We ran DFT-LDA on cubic ordered PbSe0.25S0.75 (Pm-3m) and found that its volume is 25 Å³ per atom.
In the lab, unstrained GaAs (F-43m) shows a volume of 22.59 Å³/atom (diffraction). When GaAs (+1.5% axial strain in the [001] direction) is calculated with DFT (PBEsol), the volume is 23 Å³ per atom.
Experiment gives AgAl (R-3m) a volume of 17.18 Å³/atom (diffraction). We ran DFT-LDA on trigonal AgAl (P-3m1) and found that its volume is 16 Å³ per atom.
We ran DFT (PBEsol) on rhombohedral PbSnTe2 (R-3m) and found that its volume is 32 Å³ per atom.
Experimentally, unstrained TaCo3 (Pm-3m) has a volume of 12.36 Å³/atom (diffraction). We ran EAM (force field) on L12 TaCo3 (Pm-3m) (-1% axial strain in the [001] direction) and found that its volume is 12 Å³ per atom.
Experimentally, ZnO (P63mc) has a volume of 11.90 Å³/atom (293 K, diffraction). We ran optB88-vdW on ZnO and found that its volume is 12 Å³ per atom.
Experiment gives Na (Im-3m) at ambient pressure a volume of 37.98 Å³/atom (78 K, diffraction). We ran DFT (PBEsol) on bcc Na (at 2 GPa) and found that its volume is 30 Å³ per atom.
Measurements on TlBiS2 (R-3m) find a volume of 26.59 Å³/atom (295 K, diffraction). We ran r2SCAN meta-GGA on TlBiS2 (R-3m) and found that its volume is 27 Å³ per atom.
Experimentally, AlAs (F-43m) at ambient pressure has a volume of 22.67 Å³/atom (diffraction). When AlAs (at 4 GPa) is calculated with DFT (PBEsol), the volume is 22 Å³ per atom.
When cubic K4HBr3 (Pm-3m) is calculated with DFT (PBEsol), the volume is 33 Å³ per atom.
When RbI (Fm-3m) is measured, the volume is 49.47 Å³/atom (diffraction). When NaCl-type RbI is calculated with DFT (PBEsol), the volume is 49 Å³ per atom.
When tetragonal PtAlCu2 (I-4m2) is calculated with r2SCAN meta-GGA, the volume is 13 Å³ per atom.
We ran DFT (PBEsol) on chalcopyrite LiGaTe2 (I-42d) and found that its volume is 29 Å³ per atom.
In the lab, unstrained TiSb2 (I4/mcm) shows a volume of 21.51 Å³/atom (293 K, diffraction). When tetragonal TiSb2 (I4/mcm) ((001)-plane biaxial strain: +0.5%) is calculated with PET-OMat-S (machine-learned potential), the volume is 22 Å³ per atom.
Experimentally, C (P63/mmc) has a volume of 8.82 Å³/atom (diffraction). We ran DFT-LDA on graphite (C) (P63/mmc) and found that its volume is 8 Å³ per atom.
Experimentally, BN (F-43m) at ambient pressure has a volume of 5.91 Å³/atom (diffraction). We ran DFT (PBEsol) on w-BN (P63mc) (at 16 GPa) and found that its volume is 6 Å³ per atom.
When MgNi2Sb (Fm-3m) is measured, the volume is 13.84 Å³/atom (diffraction). When cubic MgNi2Sb (Fm-3m) is calculated with DFT-LDA, the volume is 14 Å³ per atom.
We ran PET-MAD-S 1.6 (machine-learned potential) on D022 NbAl3 (I4/mmm) (at 10 GPa) and found that its volume is 15 Å³ per atom.
In experiments on ZnS (F-43m) at ambient pressure, the volume is 20.51 Å³/atom (diffraction). We ran Stillinger-Weber (force field) on cubic ZnS (at 4.5 GPa) and found that its volume is 19 Å³ per atom.
We ran MS2 on cubic ZnCu2Ge (Fm-3m) and found that its volume is 13 Å³ per atom.
We ran PET-OMat-S (machine-learned potential) on Ge2SiC (P-4m2) (+3% biaxial strain in the (001) plane) and found that its volume is 17 Å³ per atom.
We ran PET-OMAD-S (machine-learned potential) on hexagonal PtAl3 (P-6m2) and found that its volume is 16 Å³ per atom.
Experimentally, Sr2ZnN2 (I4/mmm) has a volume of 19.24 Å³/atom (diffraction). We ran PET-OMAD-S (machine-learned potential) on tetragonal Sr2ZnN2 (I4/mmm) and found that its volume is 19 Å³ per atom.
In the lab, MgS (Fm-3m) shows a volume of 17.61 Å³/atom (diffraction). When rock-salt MgS (Fm-3m) is calculated with PBE+D3(BJ), the volume is 17 Å³ per atom.
When Sn2GeSi (P-4m2) (+1.2% biaxial strain in the (001) plane) is calculated with DFT-LDA, the volume is 27 Å³ per atom.
We ran DFT (PBEsol) on CuPt-ordered InGaAs2 (R3m) and found that its volume is 25 Å³ per atom.
When trigonal GaAlBAs3 (P3m1) ((11-20)-plane biaxial strain: +1%) is calculated with WC, the volume is 20 Å³ per atom.
Measurements on unstrained ZnTe (F-43m) find a volume of 28.22 Å³/atom (diffraction). We ran DFT (PBEsol) on ZnTe (F-43m) (-0.5% biaxial strain in the (001) plane) and found that its volume is 28 Å³ per atom.
We ran RPBE on cubic ordered Ti0.5Zr0.5Ni (Fm-3m) and found that its volume is 15 Å³ per atom.
When orthorhombic ZrScCo4Si4 (Cmmm) is calculated with DFT-LDA, the volume is 13 Å³ per atom.
In the lab, InP (F-43m) shows a volume of 25.03 Å³/atom (diffraction). When InP is calculated with GFN1-xTB (tight binding), the volume is 27 Å³ per atom.
In experiments on unstrained PdCu (Pm-3m), the volume is 13.34 Å³/atom (diffraction). When B2 PdCu (Pm-3m) ((001)-plane biaxial strain: +2.4%) is calculated with MEAM (force field), the volume is 13 Å³ per atom.